Sb (P63/mmc): calculated and measured properties

### Lattice constant a
| source | value | notes |
|---|---|---|
| expt. | 3.33 Å | diffraction |
| PBE+D3(BJ) | 3.394 Å | calculated |
| PBEsol | 3.403 Å | calculated |
| r2SCAN | 4.12 Å | calculated |
| PBE | 3.458 Å | calculated |

### Lattice constant c
| source | value | notes |
|---|---|---|
| expt. | 5.23 Å | diffraction |
| PBE | 5.31 Å | calculated |
| PBEsol | 5.203 Å | calculated |
| r2SCAN | 4.043 Å | calculated |
| PBE+D3(BJ) | 5.201 Å | calculated |

### Volume
| source | value | notes |
|---|---|---|
| expt. | 25.11 Å³/atom | diffraction |
| rSCAN | 27.17 Å³/atom | calculated |
| LDA | 26.63 Å³/atom | calculated |
| SCAN | 26.36 Å³/atom | calculated |
| SevenNet-l3i5 (machine-learned potential) | 27.42 Å³/atom | calculated |
| r2SCAN | 27.1 Å³/atom | calculated |
| PBE | 27.47 Å³/atom | calculated |
| PBEsol | 26.14 Å³/atom | calculated |
| PBE+D3 | 30.15 Å³/atom | calculated |
| r²SCAN+D4 | 29.31 Å³/atom | calculated |
| PET-OMat-S (machine-learned potential) | 30.55 Å³/atom | calculated |
| optB88-vdW | 27.88 Å³/atom | calculated |
| PBEsol+D3(BJ) | 27.17 Å³/atom | calculated |
| PBE+D3(BJ) | 25.99 Å³/atom | calculated |
| AM05 | 26.02 Å³/atom | calculated |